Computed values

According to GGA-PBEsol, Nb5Cr (Cmmm) (remark: without LO-TO splitting) has an ω$_{max}$(Γ) of 247 cm-1. At the r²SCAN level, YLuPBiO$_8$ (I$\bar{4}$m2) (remark: without LO-TO splitting) shows an ω$_{max}$(Γ) of 1017 cm-1. At the r²SCAN level, In4GaSb5 (Imm2) (remark: without LO-TO splitting) shows an ω$_{max}$(Γ) of 202 cm-1. According to SOGGA, Sc$_2$SbTe (R$\bar{3}$m) (remark: without LO-TO splitting) has an ω$_{max}$(Γ) of 229 cm-1. At the GGA-PBEsol level, BiCuO$_4$ (Cmmm) (+1% biaxial strain parallel to (001), zero out-of-plane strain) (remark: without LO-TO splitting) shows an ω$_{max}$(Γ) of 563 cm-1. At the GGA-PBEsol level, HfNb (P2$_1$/m) (remark: without LO-TO splitting) shows an ω$_{max}$(Γ) of 187 cm-1. According to GGA-PBEsol, ordered CdS$_{0.2}$Te$_{0.8}$ (R3m) (uniaxial strain ∥ [1$\bar{1}$00]: +0.8%) (remark: without LO-TO splitting) has an ω$_{max}$(Γ) of 265 cm-1. At the GGA-PBEsol level, BaSiP$_2$O$_8$ (C2/m) (-3% uniaxial deformation along [010], cell otherwise fixed) (remark: without LO-TO splitting) shows an ω$_{max}$(Γ) of 1206 cm-1. According to GGA-PBEsol, D019 Mn$_3$Ge (-1.2% biaxial strain parallel to (11$\bar{2}$0)) (remark: without LO-TO splitting) has an ω$_{max}$(Γ) of 322 cm-1. According to HSE, ordered Sc$_{0.5}$In$_{0.5}$WN$_3$ (Pm) (-3% biaxial strain parallel to (100), zero out-of-plane strain) (remark: without LO-TO splitting) has an ω$_{max}$(Γ) of 1042 cm-1. At the GGA-PBEsol level, zinc-blende GaSb (F-43m) (+1.5% biaxial strain in the (110) plane) (remark: without LO-TO splitting) shows an ω$_{max}$(Γ) of 216 cm-1. In experiments on unstrained GaSb (zinc blende, F-43m), the highest zone-centre phonon is 225.6 cm⁻¹ (Raman scattering). According to EAM (force field), Ni$_2$CuAl (P4/mmm) (remark: doubtful: it relaxed to a cell whose proportions differ from the given one's by over 8%; without LO-TO splitting) has an ω$_{max}$(Γ) of 319 cm-1. At the GGA-PBEsol level, GaPSSe$_3$ (P1) (+0.5% biaxial strain parallel to (001)) (remark: without LO-TO splitting) shows an ω$_{max}$(Γ) of 501 cm-1. At the r²SCAN level, V$_6$Pd$_2$CuAu (Amm2) (uniaxial strain ∥ [001]: -3%) (remark: without LO-TO splitting) shows an ω$_{max}$(Γ) of 319 cm-1. At the r²SCAN level, HfTi$_2$N$_2$ (Immm) (5 GPa) (remark: without LO-TO splitting) shows an ω$_{max}$(Γ) of 627 cm-1. According to PET-OMAD-S (machine-learned potential), ScMo$_2$B$_4$ (Immm) (remark: without LO-TO splitting) has an ω$_{max}$(Γ) of 715 cm-1. At the r²SCAN+D3(BJ) level, Mg$_2$SeCl$_2$ (P$\bar{3}$m1) (remark: without LO-TO splitting) shows an ω$_{max}$(Γ) of 370 cm-1. At the GGA-PBEsol level, CaZn$_3$O$_4$ (R$\bar{3}$m) (remark: without LO-TO splitting) shows an ω$_{max}$(Γ) of 540 cm-1. At the GGA-PBEsol level, AgInSTe (Cc) (remark: without LO-TO splitting) shows an ω$_{max}$(Γ) of 289 cm-1. At the PET-OMat-S (machine-learned potential) level, TaGeAs (I4mm) (remark: without LO-TO splitting) shows an ω$_{max}$(Γ) of 228 cm-1. According to HSE, Cu$_3$SbS$_4$ (P$\bar{4}$3m) (remark: without LO-TO splitting) has an ω$_{max}$(Γ) of 335 cm-1. In experiments on Cu3SbS4 (I-42m), the highest zone-centre phonon is 340 cm⁻¹ (nanostructure, micro-Raman). At the SevenNet-l3i5 (machine-learned potential) level, ZnSnSeO6 (P312) (remark: without LO-TO splitting) shows an ω$_{max}$(Γ) of 638 cm-1. According to r²SCAN, CdB2GeO6 (R-3) (remark: without LO-TO splitting) has an ω$_{max}$(Γ) of 1246 cm-1. At the GGA-PBEsol level, rutile germanium oxide (P4$_2$/mnm) (strained +1.5% in shear between [001] and [110]) (remark: without LO-TO splitting) shows an ω$_{max}$(Γ) of 817 cm-1. Measurements on unstrained GeO2 (rutile-type, P42/mnm) find a highest zone-centre phonon of 873 cm⁻¹ (300 K, micro-Raman spectroscopy). According to r²SCAN, ordered Mg$_{0.25}$Cd$_{0.75}$Se$_{0.25}$Te$_{0.75}$ (P3m1) (remark: without LO-TO splitting) has an ω$_{max}$(Γ) of 264 cm-1. According to r²SCAN+rVV10, Pb$_3$SnS$_4$ (Amm2) (+0.8% biaxial strain parallel to (001)) (remark: without LO-TO splitting) has an ω$_{max}$(Γ) of 266 cm-1. According to PET-OMat-S (machine-learned potential), Cs$_2$TiF$_4$Cl$_2$ (C2/m) (2 GPa) (remark: without LO-TO splitting) has an ω$_{max}$(Γ) of 567 cm-1. At the GGA-PBEsol level, chalcopyrite copper gallium disulfide (remark: without LO-TO splitting) shows an ω$_{max}$(Γ) of 356 cm-1. In the lab, it shows a highest zone-centre phonon of 372 cm⁻¹ (chalcopyrite, Raman spectroscopy). According to HSE12s, fluorite-type platinum dialuminide (uniaxial strain ∥ [001]: -2.4%) (remark: without LO-TO splitting) has an ω$_{max}$(Γ) of 321 cm-1. At the GGA-PBEsol level, Au2CdSiSe2Te2 (C2) (remark: without LO-TO splitting) shows an ω$_{max}$(Γ) of 385 cm-1. At the HSE level, L12 Fe$_3$Ge (-3% uniaxial deformation along [111], cell otherwise fixed) (remark: without LO-TO splitting) shows an ω$_{max}$(Γ) of 314 cm-1. At the r²SCAN level, bismuth(III) telluride (Bi$_2$Te$_3$) (I4$_1$md) (remark: doubtful: it relaxed to a cell whose proportions differ from the given one's by over 8%; without LO-TO splitting) shows an ω$_{max}$(Γ) of 148 cm-1. In the lab, Bi2Te3 (rhombohedral tetradymite-type, R-3m) shows a highest zone-centre phonon of 138.7 cm⁻¹ (single crystal, 15 K, polarized Raman).